Computed values

Task: estimate the r2SCAN+rVV10 result for Cs3AsBr3Cl3 (space group R3c).
Answer: calculated smallest direct band-gap energy E_g,dir 3.68 eV

Task: estimate the DFT-r2SCAN result for Mn2FeZn (space group I-4m2).
Answer: ΔE_f 0.0 eV per atom

Q: What does r2SCAN+U give for HgTaO₃ (space group R3̄)?
A: The magnetic moment per atom is 0.0 μB per atom.

Task: estimate the r2SCAN+rVV10 result for YRhSn (space group P6̄2m).
Answer: V/N 21 A^3/atom

Task: estimate the r2SCAN+rVV10 result for LiScO₂ (space group I4₁/amd).
Answer: mass per unit volume 3.47 g/cm^3, E_hull (compound itself excluded from the hull) -72 meV atom⁻¹ and atomization energy per atom 6.18 eV per atom

Task: estimate the DFT-r2SCAN result for GdPd₂Hg (space group Fm3̄m).
Answer: V/N 19 A^3/atom

Q: What does DFT-r2SCAN give for Rb₂KCuF₆ (space group Fm3̄m)?
A: The magnetic moment per atom is 0.0 μB per atom.

Q: What does DFT-r2SCAN give for Tl3Ca2La3S8 (space group R-3m)?
A: The ΔE_f is -1.9 eV per atom.

Task: estimate the DFT-PBE result for YCo₂B₂ (space group P1̄) (nonmagnetic calculation).
Answer: compression modulus 167 GPa

Q: What does DFT-r2SCAN give for orthorhombic LaFeO₃ (space group Pnma)?
A: The maximum atomic magnetic moment μ_max is 3.80 Bohr magnetons, the magnetic polarization J is 0.00 T and the E(lowest non-FM order) − E(FM) is -311 meV per magnetic atom.
When it is measured, the ordered moment is 4.6 μB (for Fe) and the saturation magnetisation is 0.008294 T (weak ferromagnetism of canted antiferromagnet).

Q: What does r2SCAN+rVV10 give for Hg3Te2Se (space group P31)?
A: The mass per unit volume is 8.84 g/cm^3, the E_hull (compound itself excluded from the hull) is 14 meV atom⁻¹ and the atomization energy per atom is 1.83 eV per atom.

Task: estimate the DFT-r2SCAN result for CdAl₂SeS₃ (space group P2₁).
Answer: V/N 24 A^3/atom

Q: What does rev-vdW-DF2 give for GaAlTe3 (space group Cm)?
A: The V/N is 32 A^3/atom.

Q: What does DFT-r2SCAN give for Ti₆BAs₂ (space group P6̄2m)?
A: The shear modulus is 105 GPa and the Young's modulus is 256 GPa.

Q: What does DFT-r2SCAN give for LaTm₃S₆ (space group P2₁/m)?
A: The ΔE_f is -2.5 eV per atom.

Task: estimate the r2SCAN+U result for MgFe4MoO8 (space group C2/m).
Answer: maximum atomic magnetic moment μ_max 3.73 Bohr magnetons, magnetic polarization J 0.00 T and E(lowest non-FM order) − E(FM) -164 meV per magnetic atom

Task: estimate the r2SCAN+rVV10 result for Cs₂PoI₆ (space group Fm3̄m).
Answer: magnetic moment per atom 0.0 μB per atom

Task: estimate the DFT-r2SCAN result for Na3MgNbO5 (space group P-1).
Answer: V/N 11 A^3/atom

Q: What does the free ion's multiplets give for Tl₃PrTe₄ (space group R3̄m)?
A: The effective magnetic moment of the free f ion at 300 K is 3.6 Bohr magnetons.

Task: estimate the DFT-r2SCAN result for RbO₃ (space group I4/mcm).
Answer: V/N 19 A^3/atom

Q: What does r2SCAN+rVV10 give for PdSeIBr (space group P-1)?
A: The V/N is 28 A^3/atom.

Task: estimate the DFT-r2SCAN result for U₂BN₂ (space group Cmcm).
Answer: V/N 13 A^3/atom

Task: estimate the DFT-r2SCAN result for BaCu₂Fe₂S₅ (space group Imma).
Answer: ΔE_f -0.8 eV per atom

Task: estimate the a learned potential result for Ta₄BeB₇ (space group P6̄m2).
Answer: energy difference E_alt − E_crystal for the most stable alternative structure found by a search (both relaxed solely with a machine-learning potential) -1 meV atom⁻¹

Task: estimate the DFT-r2SCAN result for RbSc₂F₇ (space group Cmmm).
Answer: V/N 14 A^3/atom

Task: estimate the DFT-PBE result for Y₂CrTe₄ (space group P2/m).
Answer: magnetic moment per atom 0.6 μB per atom

Task: estimate the DFT-HSE06 result for enargite-type Cu₃PS₄.
Answer: calculated energy gap 2.2 eV

Task: estimate the DFT-r2SCAN result for CsZn4As3 (space group P4/mmm).
Answer: mass per unit volume 5.52 g/cm^3, E_hull (compound itself excluded from the hull) -49 meV atom⁻¹ and atomization energy per atom 2.30 eV per atom

Task: estimate the DFT-r2SCAN result for cubic CsSnBr₃.
Answer: mass per unit volume 4.12 g/cm^3

Task: estimate the r2SCAN+U result for CaMnO3 (space group Pnma).
Answer: compression modulus 194 GPa
In the lab, it shows a bulk modulus of 195 GPa (orthorhombic perovskite, 300 K, synchrotron powder XRD in diamond anvil cell).

Task: estimate the PBEsol+DMFT at 600 K result for Mg4CoO5 (space group I4/m) (double counting: following, kelvin: 600).
Answer: proportion of states on the magnetic ions at the poorer edge of the DMFT band gap, defined as 0 if the gap is absent or set by a broad band 58 % and average long-lived magnetic moment of the Co atoms from DMFT 2.9 Bohr magnetons

Q: What does DFT-r2SCAN give for MgTi₂O₄ (space group Cmcm)?
A: The mass per unit volume is 4.48 g/cm^3, the E_hull (compound itself excluded from the hull) is 48 meV atom⁻¹, the atomization energy per atom is 6.27 eV per atom and the DOS(E_F) is 0.33 per eV per atom.
When MgTi2O4 (spinel, Fd-3m) is measured, the density is 4.05 g/cm³ (pycnometry).